{"formula": "ordered Ge1.5Si1.5N4", "sg": "#5", "case": "-2% (010) biaxial strain", "xc": "PBEsol", "remark": "doubtful", "directionally averaged hole effective mass (harmonic mean) [m_0]": 1.329}
{"formula": "4H-SiC", "sg": "P63mc", "case": "+1% biaxial strain in the (10-10) plane", "xc": "GW (G₀W₀@PBEsol)", "calculated VBM–CBM gap [eV]": 3.0, "expt.": "unstrained SiC (4H polytype, P63mc): band gap 3.26 eV"}
{"formula": "kesterite-type SnZnCu2S4", "case": "[001] axis strained uniaxially by +1.5%", "xc": "PBEsol", "E(ε) − E(0) [meV per atom]": 0.675, "uniaxial stress σ (positive in tension) [GPa]": 0.802}
{"formula": "Mg2GeCrO5", "sg": "P4/nmm", "xc": "PBE+U", "ΔE_f [eV atom⁻¹]": -2.4}
{"formula": "LiCo3Fe3Ge4", "sg": "R3m", "xc": "PET-OMat-S (machine-learned potential)", "V/N [Å³ per atom]": 13}
{"formula": "Cs3MnBr5", "sg": "I4/mcm", "xc": "PBEsol", "V/N [Å³ per atom]": 38, "expt.": "volume 39.83 Å³/atom (diffraction)"}
{"formula": "GeZrBi2Br2", "case": "isolated sheet", "xc": "HSE06", "calculated VBM–CBM gap [eV]": 0.0}
{"formula": "IrLaSi3", "sg": "#107", "case": "-1.5% (110) biaxial strain", "xc": "MACE-MPA-0 (machine-learned potential)", "remark": "without LO-TO splitting", "highest-frequency Γ mode without LO–TO splitting [cm^-1]": 379}
{"formula": "Cu6AlGa", "sg": "Pmm2", "case": "at 5 GPa", "xc": "PBEsol", "d_max from Cu to its first coordination shell [Å]": 2.561, "volume change [%]": -3.041}
{"formula": "Hg3Cd3SSe5", "sg": "#156", "xc": "Stillinger-Weber (force field)", "V/N [Å³ per atom]": 27}
{"formula": "ordered AlP0.5As0.5", "sg": "#160", "case": "[1-100] axis strained uniaxially by -1%", "xc": "GW (G₀W₀@PBE)", "calculated VBM–CBM gap [eV]": 1.9}
{"formula": "Rh2LaAs2", "sg": "#129", "case": "+0.75% (001) biaxial strain", "xc": "LAK", "density of states N(E) averaged over approximately E_F ± 0.2 eV [states/eV per atom]": 0.649}
{"formula": "L12 Ni3Pt", "sg": "#221", "case": "P = 4 GPa", "xc": "TPSS", "V/N [Å³ per atom]": 12}
{"formula": "In2Zn2MgO6", "sg": "#160", "case": "+2.4% (0001) biaxial strain", "xc": "PBEsol", "calculated VBM–CBM gap [eV]": 0.8}
{"formula": "ordered As0.5Sb0.5Ta0.25Nb0.75Ge", "sg": "#107", "xc": "SevenNet-l3i5 (machine-learned potential)", "K_0 [GPa]": 152}
{"formula": "ordered Hf0.75Ti0.25N", "sg": "#221", "xc": "PBE", "density of states N(E) averaged over approximately E_F ± 0.2 eV [states/eV per atom]": 0.385, "VRH shear modulus G [GPa]": 166.4, "Young's modulus (Voigt–Reuss–Hill average) [GPa]": 414.5, "second-order elastic constant C11 [GPa]": 592.1, "second-order elastic constant C12 [GPa]": 110.5, "second-order elastic constant C44 [GPa]": 129.5}
{"formula": "W3N8", "sg": "#65", "xc": "MS2", "density of states N(E) averaged over approximately E_F ± 0.4 eV [states/eV per atom]": 0.734}
{"formula": "Y2Sc2AlIn3N8", "sg": "P2", "xc": "B3LYP", "calculated VBM–CBM gap [eV]": 2.5}
{"formula": "ordered GaTe0.5Se0.5", "sg": "#164", "case": "[1-100] axis strained uniaxially by -0.75%", "xc": "PBE+D3(BJ)", "calculated direct band gap [eV]": 0.455, "expt.": "GaTe0.5Se0.5 (alloy, monoclinic, C2/m): band gap 1.8 eV (nanostructure, photoluminescence)"}
{"formula": "GeC", "sg": "Pm", "case": "+1% uniaxial strain along [100]", "xc": "PBE", "density of states N(E) averaged over approximately E_F ± 0.2 eV [states/eV per atom]": 0.234}
{"formula": "tetrataenite (FeNi)", "case": "-2.4% (001) biaxial strain", "xc": "LDA", "density of states N(E) averaged over approximately E_F ± 0.2 eV [states/eV per atom]": 0.811, "avg. Fermi velocity v_F [10⁵ m/s]": 3.787, "electron spin polarization in an energy window around E_F [%]": -8.78, "largest on-site spin moment [Bohr magnetons]": 2.293, "expt.": "unstrained Fe0.5Ni0.5 (alloy, Fm-3m): ordered moment 2.54 μB (single crystal, for Fe, 300 K, disordered, neutron scattering)"}
{"formula": "Pt3SSe5", "sg": "#156", "case": "+1% (0001) biaxial strain", "xc": "PBE+D3(BJ)", "V/N [Å³ per atom]": 19}
{"formula": "Ba2La2MnO6", "sg": "I4/mmm", "xc": "PBEsol", "cell length a [Å]": 3.779, "unit-cell edge length c [Å]": 25.30, "density ρ [g/cm^3]": 6.464, "average nearest-neighbor distance ⟨d_NN⟩ [Å]": 2.262, "shortest center-to-vertex distance in the Mn coordination polyhedron [Å]": 1.890, "d_max from Mn to its first coordination shell [Å]": 1.890}
{"formula": "Sn2SbI", "sg": "#187", "xc": "LDA", "remark": "doubtful: differences from other cells or methods may come from unequal k-meshes, smearings or other settings", "VRH shear modulus G [GPa]": 17.78, "Young's modulus (Voigt–Reuss–Hill average) [GPa]": 46.31, "second-order elastic constant C11 [GPa]": 51.08, "second-order elastic constant C12 [GPa]": 25.54, "second-order elastic constant C13 [GPa]": 33.27, "second-order elastic constant C33 [GPa]": 76.81}
{"formula": "elpasolite Cs2NaYBr6", "sg": "Fm-3m", "xc": "PBE", "V/N [Å³ per atom]": 38, "expt.": "volume 36.12 Å³/atom (diffraction)"}
{"formula": "1T-TiTe2", "sg": "#164", "xc": "optB88-vdW", "density of states N(E) averaged over approximately E_F ± 0.2 eV [states/eV per atom]": 0.462, "avg. Fermi velocity v_F [10⁵ m/s]": 3.667}
{"formula": "NbPb2ScO6", "sg": "#25", "xc": "PBE", "remark": "doubtful", "directionally averaged hole effective mass (harmonic mean) [m_0]": 0.615}
{"formula": "TiSnZr2O8", "sg": "#121", "xc": "MACE-MPA-0+D3(BJ) (machine-learned potential)", "V/N [Å³ per atom]": 11}
{"formula": "InGaSSe", "sg": "P3m1", "case": "+2.4% biaxial strain in the (0001) plane", "xc": "PBE+D3(BJ)", "cell length a [Å]": 3.912, "unit-cell edge length c [Å]": 31.58, "density ρ [g/cm^3]": 4.690, "average nearest-neighbor distance ⟨d_NN⟩ [Å]": 2.526, "shortest center-to-vertex distance in the Se coordination polyhedron [Å]": 2.514, "d_max from Se to its first coordination shell [Å]": 2.636}
{"formula": "ordered W0.5Mo0.5Te2", "sg": "#11", "case": "ε_biax = +1.6% in the (001) plane, all other strains zero", "xc": "PBEsol", "density of states N(E) averaged over approximately E_F ± 0.4 eV [states/eV per atom]": 0.351}
{"formula": "CdSnSeTe", "case": "isolated sheet, cell parameters taken from SnGeSeTe", "xc": "LDA", "remark": "doubtful", "electron work function [eV]": 4.9}
{"formula": "Co4GeSi3", "sg": "R3", "case": "+3% biaxial strain in the (0001) plane", "xc": "PBEsol", "cell length a [Å]": 6.459, "unit-cell edge length c [Å]": 7.569, "density ρ [g/cm^3]": 7.152, "average nearest-neighbor distance ⟨d_NN⟩ [Å]": 2.315, "shortest center-to-vertex distance in the Co coordination polyhedron [Å]": 2.314, "d_max from Co to its first coordination shell [Å]": 2.843}